{"formula": "ordered CaS₀.₅Se₀.₅", "sg": "P-4m2, no. 115", "xc": "DD-RSH-CAM", "theoretical smallest direct gap [eV]": 5.012}
{"formula": "YZn₂Si", "sg": "Amm2, no. 38", "xc": "DFT (LDA)", "DOS within ~0.2 eV of EF [states/eV per atom]": 0.324}
{"formula": "Cs₂NaInH₆", "sg": "Fm-3m, no. 225", "xc": "DD-RSH-CAM", "theoretical smallest direct gap [eV]": 3.763}
{"formula": "SrIr₂In₂", "sg": "I4/mmm, no. 139", "xc": "DFT-r2SCAN", "volume per atom [Å^3/atom]": 22}
{"formula": "HfLiZn", "sg": "P-6m2, no. 187", "xc": "HSE03", "DOS within ~0.2 eV of EF [states/eV per atom]": 0.523, "mean Fermi speed [10⁵ m/s]": 4.073}
{"formula": "ZnSiN2", "sg": "I-42d", "case": "-1.2% biaxial strain in the (001) plane", "xc": "PET-OMAD-S (machine-learned potential)", "isotropic average of the lattice thermal conductivity tensor at room temperature [W m-1 K-1]": 51.02, "in-plane (⊥ c) lattice thermal conductivity at room temperature [W m-1 K-1]": 50.56, "lattice thermal conductivity κL along c at room temperature [W m-1 K-1]": 51.93, "average lattice thermal conductivity of the isotopically pure crystal at room temperature [W m-1 K-1]": 54.12}
{"formula": "Pb₂HfTiO₆", "sg": "Imm2, no. 44", "xc": "MS0", "electron effective mass m* [m_0]": 0.38}
{"formula": "barium yttrium tantalate", "sg": "C2/m, no. 12", "case": "lattice fixed to that of Ba₂LaTaO₆", "xc": "DFT-r2SCAN", "theoretical smallest direct gap [eV]": 3.827, "measured": "unstrained Ba2YTaO6 (Fm-3m): band gap 4.6 eV (powder, diffuse reflectance)"}
{"formula": "CsCl-type CoSi", "sg": "Pm-3m", "case": "-0.5% uniaxial strain along [001]", "xc": "PBEsol+SOC", "DOS within ~0.2 eV of EF [states/eV per atom]": 0.895, "largest local magnetic moment (spin contribution) [μ_B]": 0.474, "magnitude of the largest atomic orbital magnetic moment [μ_B]": 0.012}
{"formula": "NaSbSe₂", "sg": "R-3m, no. 166", "xc": "DFT-r2SCAN", "remark": "without LO-TO splitting", "maximum zone-center phonon frequency (no LO-TO splitting) [cm⁻¹]": 193}
{"formula": "CaMg₇O₈", "sg": "P3m1, no. 156", "xc": "DFT-PBEsol", "remark": "doubtful", "lattice constant a [Å]": 6.755, "lattice constant c [Å]": 5.031}
{"formula": "Nb3Mo4Cu", "sg": "I4/mmm", "xc": "MS-B86bl", "remark": "doubtful: it includes the strain energy of another functional's geometry", "formation energy [eV/atom]": 0.1}
{"formula": "K₂SnGeBr₆", "sg": "R3, no. 146", "xc": "DFT-r2SCAN", "remark": "doubtful: this method may have relaxed the cell to another structure than the given one", "harmonic average of the effective mass of holes over crystal directions [m_0]": 0.481}
{"formula": "Ga₂GeSe", "sg": "I-42d, no. 122", "case": "at p = 6 GPa", "xc": "DFT-HSE06", "remark": "without LO-TO splitting", "maximum zone-center phonon frequency (no LO-TO splitting) [cm⁻¹]": 324}
{"formula": "TeSO₆", "sg": "R-3, no. 148", "case": "lattice fixed to that of TeSeO₆", "xc": "DFT-r2SCAN", "average nearest-neighbour interatomic distance [Å]": 1.728, "mean distance between the sulfur site and the 6 closest atoms [Å]": 1.691}
{"formula": "Hf2PtPd", "sg": "Amm2", "xc": "DFT-HSE06", "formation energy [eV/atom]": -1.0}
{"formula": "WRh", "sg": "Pmma, no. 51", "case": "(010)-plane biaxial strain: +2.4%", "xc": "DFT-PBEsol", "DOS within ~0.2 eV of EF [states/eV per atom]": 0.758, "mean Fermi speed [10⁵ m/s]": 5.105, "ΔE vs. the undeformed cell [meV per atom]": 34.36, "half-trace of the in-plane stress tensor (compression negative) [GPa]": 15.34}
{"formula": "HgMgS2", "sg": "P3m1", "xc": "DFT-HSE06", "theoretical bandgap energy [eV]": 1.8}
{"formula": "Ti2HfNbRu4", "sg": "P4/mmm", "xc": "optPBE-vdW", "theoretical bandgap energy [eV]": 0.0}
{"formula": "Pb3Sn2S3Se2", "sg": "R3m", "case": "at 2 GPa", "xc": "DFT-HSE06", "theoretical bandgap energy [eV]": 0.2}
{"formula": "SrTiF₅", "sg": "C2/c, no. 15", "case": "at p = 4.5 GPa", "xc": "PET-OMat-S (machine-learned potential)", "volume per atom [Å^3/atom]": 15}
{"formula": "BeOsGe", "sg": "I4mm", "xc": "MACE-MPA-0 (machine-learned potential)", "formation energy [eV/atom]": -0.2}
{"formula": "YHfRuIr", "sg": "I4/mmm, no. 139", "xc": "MACE-MPA-0 (machine-learned potential)", "polycrystalline shear wave velocity [km/s]": 2.265, "Debye characteristic temperature from elastic data [K]": 285.1}
{"formula": "Ni₄Zn₃Al", "sg": "I4/mmm, no. 139", "case": "at p = 2.5 GPa", "xc": "DFT-HSE06", "volume per atom [Å^3/atom]": 12}
{"formula": "Co₃Cu", "sg": "I4/mmm, no. 139", "xc": "EAM (force field)", "remark": "without LO-TO splitting", "maximum zone-center phonon frequency (no LO-TO splitting) [cm⁻¹]": 309}
{"formula": "TaV2Ru", "sg": "F-43m", "xc": "DFT-r2SCAN", "volume per atom [Å^3/atom]": 14}
{"formula": "RbNa₂CuS₂", "sg": "I4/mmm, no. 139", "xc": "MACE-MPA-0 (machine-learned potential)", "remark": "without LO-TO splitting", "maximum zone-center phonon frequency (no LO-TO splitting) [cm⁻¹]": 413}
{"formula": "MgAu₆In", "sg": "P-6m2, no. 187", "xc": "DFT (LDA)", "remark": "doubtful", "DOS within ~0.2 eV of EF [states/eV per atom]": 0.279}
{"formula": "Ba₃Sc₄O₉", "sg": "R-3, no. 148", "xc": "DFT (LDA)", "theoretical bandgap energy [eV]": 3.4}
{"formula": "Ga4NP2Sb", "sg": "Pmm2", "xc": "r2SCAN+D3(BJ)+SOC", "DOS within ~0.2 eV of EF [states/eV per atom]": 0.099}
{"formula": "HfTaIn₄", "sg": "P4/mmm, no. 123", "xc": "rev-vdW-DF2", "remark": "without LO-TO splitting", "maximum zone-center phonon frequency (no LO-TO splitting) [cm⁻¹]": 165}
{"formula": "Cu₄Sn", "sg": "I4/m, no. 87", "case": "(001)-plane biaxial strain: -1.6%", "xc": "DFT-HSE06", "remark": "without LO-TO splitting", "maximum zone-center phonon frequency (no LO-TO splitting) [cm⁻¹]": 196}